Calculated properties

r²SCAN gives ErPt (No. 62) (non-spin-polarized) a ΔE_f of -1.44 eV per atom. As measured, ErPt (Pnma) has a formation enthalpy of -237 kJ/mol (powder, direct synthesis calorimetry).